DFT results

CdNa2O2 (space group Pnma) by DFT (r2SCAN) → volumetric mass density 4.38 g/cc, energy relative to competing phases 19 meV per atom, E_coh 3.11 eV atom⁻¹
AlNi2Y2 (space group Immm) by DFT (r2SCAN) → volumetric mass density 5.73 g/cc, energy relative to competing phases -16 meV per atom, E_coh 4.75 eV atom⁻¹, D(EF) 0.58 per eV per atom
CrVO4-type GaO4P by DFT (r2SCAN) → modulus of rigidity (G) 83 GPa, E-modulus 203 GPa
AsNaTe2 (space group R-3m) by DFT (r2SCAN) → volumetric mass density 5.11 g/cc, energy relative to competing phases 51 meV per atom, E_coh 2.53 eV atom⁻¹
Sr2MgP2 (space group Cmc21) by DD-r2SCANH with spin-orbit coupling → calculated bandgap energy 2.35 eV
monoclinic LiMnO2 by DFT (r2SCAN) → volume 9.2 Å³ per atom [experiment: LiMnO2 (Pmmn): volume 9.24 Å³/atom (diffraction)]
Cl6In2Si (space group Fm-3m) by DD-RSH-CAM with spin-orbit coupling → calculated DD-RSH-CAM Eg(min. direct) − Eg(fundamental) 0.81 eV
NdS6Ta3 (space group P6_322) by DFT-PBE (remark: 4f moments left out) → magnetization M 0.00 Bohr magnetons per atom
CsO4Tc (space group Pnma) by DFT (r2SCAN) → magnetization M 0.00 Bohr magnetons per atom
CoS2Zn (space group P3m1) by DFT (r2SCAN) → volume 18.9 Å³ per atom
Co4CrMnSi2 (space group P4/mmm) by DFT-PBE → ΔEf -0.37 eV atom⁻¹
PdTc(SO4)3 (space group R-3) by DFT (r2SCAN) → volumetric mass density 3.59 g/cc, E_coh 4.41 eV atom⁻¹